Q: What does GW (G0W0 from PBE) give for 3C-CGe?
A: The theoretical direct gap Eg,dir is 4.256 eV.

As measured, unstrained NaNbO3 (Pbcm) has a smallest direct gap of 4.45 eV (295 K, spectroscopic ellipsometry).
Task: estimate the optB86b-vdW result for N-phase NaNbO3 (ε = +1.5% along [0001], all other strain components zero).
Answer: theoretical direct gap Eg,dir 2.912 eV

Q: What does PBE give for orthorhombic CoPt3Si8 (Cmmm)?
A: The electronic density of states near the Fermi level (within about 0.4 eV) is 0.203 states/eV per atom.

Q: What does PBEsol give for tetragonal O2RuS2Sr2 (I4/mmm)?
A: The net magnetic moment μ is 0.25 μ_B/atom.

Task: estimate the LDA result for HfSn2O6 (I4/mmm) (remark: doubtful: it includes the strain energy of another functional's geometry).
Answer: formation energy -2.46 eV/atom

Q: What does rev-vdW-DF2 give for InGe2TaTe8 (Cm)?
A: The mean atomic volume is 30.8 Å³ per atom.

Task: estimate the PBE result for trigonal Ge4PbSn (P3m1).
Answer: mean atomic volume 29.8 Å³ per atom

Q: What does PBE give for cubic Ni2PdSn (F-43m)?
A: The mean atomic volume is 14.4 Å³ per atom.

Q: What does PBEsol give for cubic Pt3Th (Pm-3m)?
A: The electronic density of states near the Fermi level (within about 0.2 eV) is 0.553 states/eV per atom, the average vF is 2.033 10⁵ m/s, the VRH shear modulus G is 55.21 GPa, the E_VRH is 151.8 GPa, the elastic constant C11 is 280.2 GPa and the elastic constant C12 is 162.6 GPa.

Q: What does PBE give for tetragonal AsMn2Na2Sb (P4mm) (remark: not the ground state)?
A: The mean atomic volume is 20.3 Å³ per atom.

Q: What does PBE give for Fe2PtNi (Cmmm) (-2% uniaxial strain along [001])?
A: The mean atomic volume is 12.6 Å³ per atom.

Q: What does HSE06 give for tetragonal CaCl4Pb (P4/nmm)?
A: The theoretical direct gap Eg,dir is 4.526 eV.

Q: What does r2SCAN give for ZrMo3N4 (P-3m1) (at 12 GPa)?
A: The lattice constant a is 2.863 Å, the c-axis length is 11.42 Å, the mass density is 8.914 g/cc, the mean nearest-neighbour (NN) spacing is 2.161 Å, the d_min(Mo–first shell) is 2.138 Å and the maximum distance from Mo to its first-shell neighbors is 2.175 Å.

Task: estimate the PBE result for tetragonal Al2LaO6Y (I-42m) (at 1.5 GPa) (remark: doubtful).
Answer: hole eff. mass (directional harmonic avg.) 1.102 m0

Task: estimate the PBE result for orthorhombic CrO4Ti (Pmn2_1).
Answer: net magnetic moment μ 0.33 μ_B/atom

Q: What does PBEsol give for tetragonal ordered ZnSe0.4Te0.6 (I-4m2)?
A: The lattice constant a is 4.181 Å, the c-axis length is 29.37 Å, the mass density is 5.613 g/cc and the mean nearest-neighbour (NN) spacing is 2.532 Å.